At the BEEF-vdW level, monazite NdPO4 shows an enthalpy of formation of -3.00 eV per atom. In the lab, it shows a formation enthalpy of -1965 kJ/mol (monazite, powder, 298.15 K, high temperature drop solution calorimetry).
According to optB86b-vdW, Cd12Ge17B8O58 (space group P-4) has an enthalpy of formation of -1.83 eV per atom.
At the vdW-DF2 level, NiSO4 (space group Cmcm) shows an enthalpy of formation of -1.18 eV per atom. Measurements on it find a formation enthalpy of -213 kcal/mol (298 K, dissociation pressure).
According to r2SCAN, ZrS3 (space group P21/m) has an enthalpy of formation of -1.42 eV per atom. In the lab, it shows a formation enthalpy of -619.8 kJ/mol, or -1.606 eV/atom (powder, assessed value from Chemical Thermodynamics of Zirconium).
At the PET-MAD (a learned potential that was trained on r2SCAN), at its own relaxed structure and not DFT's level, Ni3Ti-type HfPd3 shows an enthalpy of formation of -0.87 eV per atom. Measurements on HfPd3 (P63/mmc) find a formation enthalpy of -354 kJ/mol (powder, direct synthesis calorimetry).
According to optB86b-vdW, cubic CsPbCl3 (space group Pm-3m) has an enthalpy of formation of -1.70 eV per atom.
According to PBE0, Na3VB6O13 (space group P212121) (remark: it relaxed far from the starting structure) has an enthalpy of formation of -2.47 eV per atom.
According to HSE06, LaTi2Al20 (space group Fd-3m) has an enthalpy of formation of -0.28 eV per atom.
At the PET-OMATPES (a learned potential that was trained on r2SCAN), at its own relaxed structure and not DFT's level, cubic SrTiO3 shows an enthalpy of formation of -3.43 eV per atom. In experiments on SrTiO3 (Pm-3m), the formation enthalpy is -1672.4 kJ/mol (298 K).
At the r2SCANh level, Ba3Er2P4S16 (space group Pbcn) shows an enthalpy of formation of -1.41 eV per atom.
According to r2SCAN, InI (space group Cmcm) has an enthalpy of formation of -0.54 eV per atom. Experiment gives it a formation enthalpy of -27.8 kcal/mol (298 K).
At the rVV10 level, antifluorite K2S shows an enthalpy of formation of -1.18 eV per atom. Experimentally, it has a formation enthalpy of -1.32 eV/atom (298 K).
According to PBE, CdP4 (space group P21/c) has an enthalpy of formation of -0.10 eV per atom.
At the r2SCAN0 level, calcite-type FeBO3 shows an enthalpy of formation of -2.37 eV per atom.
At the PBE0 level, Y2Fe14B (space group P42/mnm) shows an enthalpy of formation of -0.07 eV per atom.
According to r2SCAN0, titanite (CaTiSiO5) (space group C2/c) has an enthalpy of formation of -3.39 eV per atom. Experimentally, CaTiSiO5 (sphene) has a formation enthalpy of -619 kcal/mol.